Calculated properties

PBEsol gives the (112̄0) surface of InBP₂ in R3m, no. 160 (5.4 Å thin film) a surface energy γ of 0.21 J m⁻².

PBEsol gives Re₂WO₉ in P3̄m1, no. 164 a formation energy of -1.97 eV per atom.

PBE predicts that the (010) surface of TiNbO₄ in Cmmm, no. 65 (3.4 Å thin film) has a mean nearest-neighbour distance of 1.954 Å, a slab thickness d between the centres of the outermost atoms of 2.550 Å and a separation of the closest pair of atoms of 1.945 Å.

PBE gives TiO₂-B (remark: doubtful: it includes the strain energy of another functional's geometry) a formation energy of -3.04 eV per atom. Experimentally, TiO2 (phase not stated) has a formation enthalpy of -944 kJ/mol (298 K).

r²SCAN+SOC gives the (001) surface of ordered Hf₀.₅Ti₀.₅N in Pmmn, no. 59 (12.5 Å thin film) (remark: doubtful: it includes the strain energy of another functional's geometry) a surface energy γ of 2.97 J m⁻².

HSE06 gives siderite (FeCO₃) a calculated band-gap energy of 0.00 eV.

r²SCAN+SOC predicts that a neutral Ti vacancy (site 2 of 2) in ordered Zr₀.₂₅Ti₀.₇₅Si₂ in Amm2, no. 38 (36-atom supercell) has an average DOS within approximately ±0.4 eV of the Fermi level of 0.244 states/eV per atom.

PBE predicts that Se incorporated on the As sublattice in zinc-blende InAs in F4̄3m, no. 216 (1 in every 16 substituted) has a substitution energy E_sub of -0.08 eV.

AM05 predicts that a neutral Al-on-As antisite in WZ AlAs (72-atom supercell) (remark: doubtful: the moment doesn't fit the electron count, so bands are partly filled on this k-mesh) has a net spin magnetisation per cell of 0.504 μB and a maximum site-projected spin moment of 0.041 μB.

vdW-DF2 gives Hg incorporated on the Ga sublattice (site 6 of 8) in ordered GaSe₀.₇₅S₀.₂₅ in P3m1, no. 156 (1 in every 24 substituted) (remark: doubtful) a net spin magnetisation per cell of 0.001 μB and a maximum site-projected spin moment of 0.000 μB.

PBE predicts that the (100) surface of NaLaTi₂O₆ in I4̄2m, no. 121 (10.9 Å thin film) has a mean nearest-neighbour distance of 1.988 Å, a slab thickness d between the centres of the outermost atoms of 10.19 Å and a separation of the closest pair of atoms of 1.781 Å.

LDA gives MnCoNi₂ in Pmmm, no. 47 (remark: not the ground state) an atomic volume of 10.1 A^3/atom.

PBEsol gives skutterudite FeSb₃ a lattice parameter along the a axis of 9.042 Å. In the lab, FeSb3 (Im-3) shows a = 9.212 Å (skutterudite).

r²SCAN predicts that WC-type MoN has an atomic volume of 10.1 A^3/atom. In experiments on MoN (P63mc), the volume is 10.01 Å³/atom (diffraction).

PBEsol+D3 gives C incorporated on the N sublattice in Li₄NH in I4₁/a, no. 88 (1 in every 10 substituted) a net spin magnetisation per cell of 1 μB and a maximum site-projected spin moment of 0.570 μB.

r²SCAN predicts that the (112̄0) surface of ordered Cd₀.₅Zn₀.₅S₀.₅Se₀.₅ in R3m, no. 160 (10.0 Å thin film) has a mean nearest-neighbour distance of 2.425 Å, a slab thickness d between the centres of the outermost atoms of 9.162 Å and a separation of the closest pair of atoms of 2.249 Å.

PET-MAD-S 1.6+D3(BJ) (machine-learned potential) predicts that Mo₃S₄Se₂ in Cm, no. 8 (remark: without LO-TO splitting) has a highest Γ-point phonon frequency of 424 1/cm.

HSE06 predicts that a nanosheet of ordered In₀.₇₅Ga₀.₂₅Se₀.₇₅Te₀.₂₅ has a calculated band-gap energy of 2.32 eV.

PBEsol predicts that the (110) surface of L10 FePd in P4/mmm, no. 123 (9.4 Å thin film) has a vacuum work function of 4.67 eV.

PBEsol predicts that Sn incorporated on the In sublattice in InP in I4̄m2, no. 119 ((001)-oriented, in-plane biaxial strain of +2%, 1 of 16 sites doped) has a lattice parameter along the a axis of 4.233 Å, a lattice parameter c of 5.791 Å, a ⟨d⟩ from the doped site to its 4 NNs of 2.562 Å and a change in cell volume per atom of 0.686 %.

MACE-MPA-0 (machine-learned potential) gives a neutral native Se interstitial in NaBiSe₂ in R3m, no. 160 (32 atoms per supercell, pure elements as reference) an energy of formation of 1.45 eV.

PBEsol predicts that vanadium incorporated on the Si sublattice (site 1 of 2) in ordered Mg₀.₅Zn₀.₅SiO₃ in R3, no. 146 (dopant: V, 12.5%) has a net spin magnetisation per cell of 1 μB and a maximum site-projected spin moment of 0.761 μB.

PBE+D3(BJ) predicts that In incorporated on the Mo sublattice (site 3 of 3) in Mo₃ReS₈ in Pmm2, no. 25 (1 in every 6 substituted) has an average DOS within approximately ±0.4 eV of the Fermi level of 0.467 states/eV per atom.

LAK predicts that a neutral Si vacancy (site 3 of 5) in Si₅C in C2/m, no. 12 (24-atom supercell, C-rich conditions) (remark: doubtful: it includes the strain energy of another functional's geometry) has an energy of formation of 3.55 eV.

LDA gives InGaSSe in R3m a conduction-band effective mass of 0.10 m_0.

optB86b-vdW predicts that the (100) surface of α-NaN₃ (17.7 Å thin film) (remark: doubtful: it includes the strain energy of another functional's geometry) has a surface energy γ of 0.29 J m⁻².

r²SCAN predicts that the (112̄0) surface of NbTiN₂ in P3m1, no. 156 (9.6 Å thin film) has a calculated band-gap energy of 0.00 eV.

PBEsol gives the (0001) surface of Co2Ni in P-3m1 (18.0 Å film) a vacuum work function of 5.28 eV.

r²SCAN gives N substituting for O (6-fold site) in Sr2ZrRuO6 in I4/m (16.7% N) an average DOS within approximately ±0.4 eV of the Fermi level of 0.126 states/eV per atom, a spin polarization near the Fermi level of 58.35 %, a net spin magnetisation per cell of 2.962 μB and a maximum site-projected spin moment of 1.771 μB.

r²SCAN predicts that a neutral P vacancy in ordered InP₀.₅Sb₀.₅ in P3m1, no. 156 (36-atom supercell) has an average outward displacement of the defect's nearest neighbors of -0.358 Å and a maximum displacement of a host atom from its unrelaxed position of 1.293 Å.

r²SCAN gives the (100) surface of PdNi₄ in C2/m, no. 12 (10.8 Å thin film) a surface energy γ of 2.03 J m⁻².

PBEsol+D3(BJ) gives the (112̄0) surface of ordered Mg₀.₅Zn₀.₅S₀.₅Se₀.₅ in P3m1, no. 156 (10.1 Å thin film) (remark: doubtful: it includes the strain energy of another functional's geometry) a surface energy γ of 0.75 J m⁻².